Calculated properties

Calculations on tetragonal BaCaSbH [P4/nmm] with r²SCAN+rVV10 yield a volume of 27.2 Å³ per atom.
Calculations on cubic La3RuIn [Pm-3m] with r²SCAN yield a volume of 32.5 Å³ per atom.
Calculations on tetragonal ordered GaZrTe0.5Se0.5 [P4mm] with r²SCAN+rVV10 yield a volume of 20.6 Å³ per atom.
With r²SCAN, we obtain for monoclinic Ca2SmNi2 [C2/m] a volume of 25.4 Å³ per atom.
With r²SCAN, we obtain for trigonal Ba3Sr2Nb4O15 [P-3m1] a volume of 14.0 Å³ per atom.
With rev-vdW-DF2, we obtain for trigonal TiTeSe [P3m1] a volume of 24.7 Å³ per atom.
With r²SCAN, we obtain for orthorhombic TbNiGe [Pnma] a volume of 17.7 Å³ per atom.
Calculations on monoclinic Hf2Ti2MoSn3 [C2/m] with r²SCAN yield a volume of 19.6 Å³ per atom.
Calculations on cubic double perovskite barium magnesium tungstate with r²SCAN yield a volume of 13.3 Å³ per atom. When Ba2MgWO6 (Fm-3m) is measured, the volume is 13.32 Å³/atom (diffraction).
Calculations on orthorhombic Ti2VSi5Sb [Pmmn] with r²SCAN yield a volume of 14.9 Å³ per atom.
With r²SCAN, we obtain for Na4V2O7 [P212121] a volume of 14.5 Å³ per atom.
Calculations on RbNaPd4P4 [Amm2] with r²SCAN yield a volume of 21.7 Å³ per atom.
Calculations on orthorhombic RbGaH2 [Pnma] with r²SCAN yield a volume of 19.9 Å³ per atom. As measured, it has a volume of 19.94 Å³/atom (298 K, diffraction).
With r²SCAN, we obtain for rhombohedral Li2Lu2Cu2P3 [R-3m] a volume of 16.5 Å³ per atom.
Calculations on Chevrel-phase HgMo6S8 with r²SCAN yield a volume of 18.7 Å³ per atom.
With PBE, we obtain for D022 hafnium trialuminide a volume of 17.3 Å³ per atom.
Calculations on orthorhombic CaMg2F6 [Pbcn] with r²SCAN yield a volume of 11.7 Å³ per atom.
With r²SCAN, we obtain for La2Al2O5(OH) [Fmm2] (no spin) a volume of 10.3 Å³ per atom.
With r²SCAN, we obtain for Zr3AuO [P4/mmm] a volume of 17.3 Å³ per atom.
With r²SCAN+rVV10, we obtain for B1 muriate of potash a volume of 30.3 Å³ per atom. When KCl (Fm-3m) is measured, the volume is 30.94 Å³/atom (diffraction).
With r²SCAN, we obtain for tetragonal copper manganese arsenide a volume of 15.1 Å³ per atom.
Calculations on orthorhombic LaRu2RhB2 [Cmmm] with r²SCAN yield a volume of 13.6 Å³ per atom.
Calculations on monoclinic Ti5Te2S2 [C2/m] with r²SCAN+rVV10 yield a volume of 18.7 Å³ per atom.
Calculations on triclinic SrMo2O5(SeO3)2 [P-1] with r²SCAN+rVV10 yield a volume of 14.5 Å³ per atom. In experiments on it, the volume is 14.75 Å³/atom (200 K, diffraction).